Simulation summary

Sc2SSe2 (R3m) by vdW-DF2 => theoretical E_g 1.6 eV
MgPb4SSe4 (I4/m, no. 87) by HSE06 hybrid DFT => theoretical E_g 1.3 eV
Ti3V2N4 (C2/m, no. 12), under 16 GPa pressure by SOGGA => mean density of states in a window of roughly ±0.2 eV centred on E_F 0.257 states/eV per atom
MnCr2Co5 (Cmmm) by SevenNet-0 (machine-learned potential) => formation energy per atom 0.0 eV/atom
Mo2ReS4Se2 (Cm, no. 8), (001) plane strained biaxially by +1.5%, remaining dimensions unchanged by rev-vdW-DF2 (remark: doubtful: the average over energy may be far from the value at the Fermi level itself, and can even change the other way) => mean density of states in a window of roughly ±0.2 eV centred on E_F 0.622 states/eV per atom
BaMg2P2O8 (P-3, no. 147), -2% (0001) biaxial strain by rSCAN => theoretical min. direct gap 5.579 eV
Ag (Fm-3m, no. 225) by EAM (force field) => longitudinal sound velocity v_l (polycrystalline) 3.707 km/s, transverse acoustic velocity v_T in polycrystalline form 1.688 km/s, Debye temperature (elastic) 219.9 K [experiment: longitudinal speed of sound = 3600 m/s (typical value), transverse speed of sound = 1.61 km/s (polycrystal, 295 K), Debye temperature = 214 K (from elastic constants)]
Sr2CoO2ClI (I4mm, no. 107) by r2SCAN meta-GGA => V/N 21 Å^3/atom